PET-OMat-S (machine-learned potential) run on Pb2TeS (R-3m), under biaxial strain of -1.5% in the (0001) plane finished: frequency of the lowest Γ-point optical mode (negative values denote imaginary frequencies) = 21.06 cm^-1
PBE+D3(BJ) run on 2H-TaSe2 (P63/mmc) finished: V/N = 21.5 Å3/atom; vs experiment: volume 21.58 Å³/atom (diffraction)
PBE run on ScCuS2 (P3m1), at a pressure of 3 GPa finished: static dielectric constant = 19.5
r2SCAN+SOC run on Cu3Au-type PtCu3 finished: calculated E_gap = 0.00 eV; vs experiment: band gap 0 eV (ordered L1_2, metallic, no gap)
PBE run on SnSi2Ge3 (Cm) finished: a = 7.099 Å, length of lattice vector b = 12.30 Å, c-axis length = 7.107 Å, calculated density = 4.456 g/cm3, average nearest-neighbor distance = 2.458 Å, conventional-cell β = 109.4 degrees
SevenNet-0 (machine-learned potential) run on MgMnSe2 (I41/amd) finished: V/N = 20.7 Å3/atom
r2SCAN run on Sc2GaN3 (I4/mmm), -3.6% uniaxial strain along [001] (remark: without LO-TO splitting) finished: maximum zone-center phonon frequency (no LO-TO splitting) = 753 cm^-1
PBE run on TaSiC2 (P3m1) (remark: doubtful: it includes the strain energy of another functional's geometry) finished: formation energy from the elements = 0.07 eV/atom
PBEsol run on hcp Ti, (0001) plane strained biaxially by +2.4%, remaining dimensions unchanged finished: frequency of the lowest Γ-point optical mode (negative values denote imaginary frequencies) = 133.1 cm^-1
PBE run on InAlSb2 (R3m) finished: VRH shear modulus G = 23.61 GPa, Young's modulus (Voigt–Reuss–Hill average) = 59.67 GPa, elastic stiffness c11 = 77.37 GPa, elastic stiffness c12 = 26.52 GPa, elastic stiffness c13 = 22.00 GPa
PBE run on Sc2PbHfO6 (Pmn21) finished: harmonic mean of the directional hole effective masses = 1.892 m_0
r2SCAN run on cubic perovskite PbHfO3, at a pressure of 4 GPa finished: calculated lowest direct bandgap = 2.901 eV; vs experiment: PbHfO3 (perovskite, Pbam) at ambient pressure: band gap 3.4 eV (optical measurement)
MACE-MPA-0+D3(BJ) (machine-learned potential) run on AgLi3H8N4 (I-4), under biaxial strain of -3% in the (001) plane finished: V/N = 8.3 Å3/atom
PBE run on fcc Fe (Fm-3m) (remark: not the ground state) finished: calculated density = 8.803 g/cm3, average nearest-neighbor distance = 2.461 Å, a = 3.480 Å, average distance from the Fe site to its 12 nearest neighbors = 2.461 Å; vs experiment: density 7.65 g/cm³ (γ, fcc, high-temperature phase), a = 3.647 Å (γ, fcc, above 912 C)
PET-OMat-S (machine-learned potential) run on MgFeO2 (P4/mmm) finished: elastic stiffness c11 = 287.4 GPa, elastic stiffness c12 = 180.0 GPa, elastic stiffness c13 = -2.58 GPa, elastic stiffness c33 = 206.8 GPa, elastic stiffness c44 = -15.35 GPa
PBEsol run on Mg2SSe (P-4m2), -0.5% uniaxial strain along [110] finished: calculated lowest direct bandgap = 2.697 eV
MACE-MPA-0 (machine-learned potential) run on Mg6SeTe5 (P3m1) (remark: without LO-TO splitting) finished: maximum zone-center phonon frequency (no LO-TO splitting) = 275 cm^-1
MACE-MPA-0 (machine-learned potential) run on gamma-TiAl (P4/mmm), under biaxial strain of +1.2% in the (100) plane (remark: without LO-TO splitting) finished: maximum zone-center phonon frequency (no LO-TO splitting) = 257 cm^-1
PBEsol run on Na2ZnSnO4 (C2221), lattice parameters set to Na2ZnGeO4 values finished: average nearest-neighbor distance = 1.974 Å, average distance from the Sn site to its 4 nearest neighbors = 1.946 Å
PBE run on Fe13Sn3 (Pm-3m) finished: density of states within about 0.4 eV of the Fermi energy = 0.870 states/eV per atom, spin polarization near the Fermi level = -23.95 %, max. atomic spin moment m_s = 2.626 μB
PBE+D3(BJ) run on ZrPCl (P3m1) finished: V/N = 22.8 Å3/atom
rev-vdW-DF2 run on Li6F5Br (P2/m), at a pressure of 2 GPa finished: conduction-band effective mass = 0.75 m_0
r2SCAN+D3(BJ) run on AlB3N2P2 (Cm) finished: formation energy from the elements = -0.41 eV/atom
LDA run on Ba2TiTaO6 (P4/mmm) finished: V/N = 12.8 Å3/atom
HSE06@PBE run on MgSiN2 (R-3m) finished: calculated E_gap = 5.74 eV; vs experiment: MgSiN2 (wurtzite-type superstructure, orthorhombic, Pna21): band gap 5.6 eV (powder, X-ray absorption and emission spectroscopy)
PBEsol run on HfNb2CN2 (P-3m1) finished: V/N = 11.0 Å3/atom
PBE run on Rb2NaBiCl6 (P4/mmm) finished: formation energy from the elements = -1.55 eV/atom
PBE run on Pt2Si (I4/mmm) finished: V/N = 15.9 Å3/atom; vs experiment: volume 15.49 Å³/atom (diffraction)
PBEsol run on Hf2TiCN2 (Imm2), +1.5% biaxial strain in the (001) plane finished: V/N = 11.3 Å3/atom
PBE+D3(BJ) run on Zn4S3Te (Cm) (remark: doubtful) finished: harmonic mean of the directional hole effective masses = 0.331 m_0
PET-OMat-S (machine-learned potential) run on Zr3Ti4N7 (Immm) finished: V/N = 10.8 Å3/atom
LDA run on TaC (P-62m) finished: elastic stiffness c33 = 572.8 GPa, elastic stiffness c44 = 148.8 GPa